Task: estimate the GGA-PBEsol result for trigonal RhCuAl [No. 156] (at 9 GPa).
Answer: average volume per atom 13 A^3/atom

Q: What does GGA-PBE give for GaInAsSb [P3m1] (+1.5% biaxial strain in the (0001) plane)?
A: The calculated band gap is 0.0 eV.

Task: estimate the CHGNet 0.3.0 (machine-learned potential) result for Cu3Au-type PdCu₃.
Answer: bulk elastic modulus 142 GPa

Task: estimate the MACE-MPA-0 (machine-learned potential) result for PtNiGeSi [P21/m] (+2% uniaxial strain along [100]).
Answer: ΔE vs. the undeformed cell 2.359 meV per atom and σ_uniaxial (tensile > 0) 2.537 GPa

Task: estimate the HSE06@PBE result for monoclinic Pb₄Zn₂SeTe₅ [No. 6] (-2.4% biaxial strain in the (010) plane).
Answer: calculated smallest direct gap 1.327 eV

Task: estimate the GGA-PBE result for a sheet of PdPtSe2S2 (+0.75% uniaxial strain along a shortest lattice vector).
Answer: ionization potential 5.3 eV

Task: estimate the MS2 result for a sheet of NiO.
Answer: density of states N(E) averaged over approximately E_F ± 0.2 eV 0.560 states/eV per atom, spin polarization ratio near the Fermi energy -46.11 % and maximum site-projected spin moment 1.041 Bohr magnetons

Q: What does GGA-PBE give for monoclinic Mo₃CrCN₃ [No. 6] (at 1.5 GPa)?
A: The density of states N(E) averaged over approximately E_F ± 0.2 eV is 0.555 states/eV per atom.

Q: What does HSE give for cubic MgO [No. 225]?
A: The calculated band gap is 6.2 eV.
When MgO (Fm-3m) is measured, the band gap is 7.6 eV.

Q: What does PET-OMat-S (machine-learned potential) give for cubic Sc₂FeSe₄ [No. 227] (remark: without LO-TO splitting)?
A: The ω_max(Γ) is 253 cm-1.

Q: What does DFT-LDA give for trigonal AlGa₂N₃ [No. 156]?
A: The average volume per atom is 11 A^3/atom.

Task: estimate the MACE-MPA-0 (machine-learned potential) result for tetragonal WMoCuAl₅ [No. 123] (+1.5% shear strain between [110] and [001]).
Answer: ΔE vs. the undeformed cell 1.053 meV per atom and shear component of the stress tensor 1.575 GPa

Q: What does MACE-MPA-0 (machine-learned potential) give for cubic Nb₂Cd₃As₄ [No. 215]?
A: The polycrystalline P-wave velocity is 3.644 km/s, the aggregate shear-wave velocity V_S is 1.663 km/s and the Debye characteristic temperature from elastic data is 191.5 K.

Q: What does GFN1-xTB (tight binding) give for monoclinic ZrTi₃O₈ [No. 8] (-3% biaxial strain in the (100) plane) (remark: doubtful)?
A: The hole effective mass m_h* harmonically averaged over directions is 3.612 mₑ.

Q: What does GGA-PBE give for rhombohedral LiSbO₃ [No. 148] (-1.5% biaxial strain in the (11-20) plane) (remark: doubtful)?
A: The hole effective mass m_h* harmonically averaged over directions is 3.956 mₑ.

Q: What does DFT-LDA give for rock-salt LiF?
A: The average volume per atom is 7 A^3/atom.
Measurements on it find a volume of 8.17 Å³/atom (diffraction).

Task: estimate the PET-MAD-S 1.6 (machine-learned potential) result for trigonal HfMoN₂ [No. 164] (-2% biaxial strain in the (11-20) plane).
Answer: ΔE vs. the undeformed cell 15.49 meV per atom and avg. in-plane stress (+ = tension) -11.19 GPa

Task: estimate the GGA-PBE result for trigonal YScAl₂O₆ [No. 164] (+0.5% biaxial strain in the (10-10) plane).
Answer: average volume per atom 11 A^3/atom

Task: estimate the vdW-DF result for trigonal HgGe₂Br₆ [No. 164].
Answer: calculated band gap 2.1 eV

Task: estimate the SevenNet-0 (machine-learned potential) result for monoclinic Sn₂Si₂CGe₃ [No. 6].
Answer: heat of formation 0.3 eV atom⁻¹

Task: estimate the PET-MAD-S 1.6 (machine-learned potential) result for monoclinic VW₂Ge₃Si₃ [No. 8] (-4.5% biaxial strain in the (001) plane).
Answer: average volume per atom 13 A^3/atom

Task: estimate the r²SCAN result for rhombohedral TaNbC₂ [No. 166].
Answer: average volume per atom 11 A^3/atom

Q: What does GGA-PBEsol give for monoclinic H₂CdGeO₄ [No. 6] (+0.5% biaxial strain in the (001) plane)?
A: The hole effective mass m_h* harmonically averaged over directions is 1.502 mₑ.

Q: What does GGA-PBE give for rhombohedral InAlO₃ [No. 155] (-2.25% biaxial strain in the (11-20) plane)?
A: The ΔE vs. the undeformed cell is 11.64 meV per atom and the avg. in-plane stress (+ = tension) is -7.604 GPa.

Q: What does PET-OMat-S (machine-learned potential) give for KNaGe7 [P3m1]?
A: The arithmetic mean of the Voigt and Reuss shear moduli is 12.26 GPa, the E_VRH is 33.20 GPa, the single-crystal elastic constant C11 is 54.60 GPa, the single-crystal elastic constant C12 is 30.82 GPa, the single-crystal elastic constant C13 is 29.83 GPa and the single-crystal elastic constant C33 is 51.40 GPa.

Q: What does MACE-MPA-0 (machine-learned potential) give for Pb2TeS5 [C2/c]?
A: The heat of formation is -0.1 eV atom⁻¹.

Task: estimate the GGA-PBEsol result for trigonal ScLuO₃ [No. 156].
Answer: bulk elastic modulus 171 GPa

Q: What does GGA-PBEsol give for α-Al₂O₃ [No. 167] (at 9 GPa)?
A: The lowest ω_opt(Γ) (< 0 if imaginary) is 318.1 cm-1 and the one-third of the trace of the high-frequency dielectric tensor is 3.227.
As measured, Al2O3 (R-3c) at ambient pressure has an electronic permittivity of 3.1 (single crystal, 300 K).

Q: What does PET-OMAD-S (machine-learned potential) give for Hg2SSe [P3m1]?
A: The single-crystal elastic constant C44 is 12.00 GPa, the VRH Poisson's ratio is 0.382, the polycrystalline P-wave velocity is 3.021 km/s, the aggregate shear-wave velocity V_S is 1.322 km/s and the Debye characteristic temperature from elastic data is 148.1 K.

Task: estimate the GGA-PBE result for hexagonal CrTiN₂ [No. 194].
Answer: maximum site-projected spin moment 1.760 Bohr magnetons

Q: What does MACE-MPA-0 (machine-learned potential) give for orthorhombic Nb₃Al₅ [No. 47] (remark: without LO-TO splitting)?
A: The ω_max(Γ) is 362 cm-1.

Q: What does GGA-PBEsol give for CsCl-type CoFe?
A: The unit cell dimension a is 2.810 Å, the mass density is 8.589 g cm⁻³ and the mean nearest-neighbour distance is 2.434 Å.
In the lab, CoFe (Pm-3m) shows a = 2.856 Å and a density of 8.2 g/cm³ (wairauite).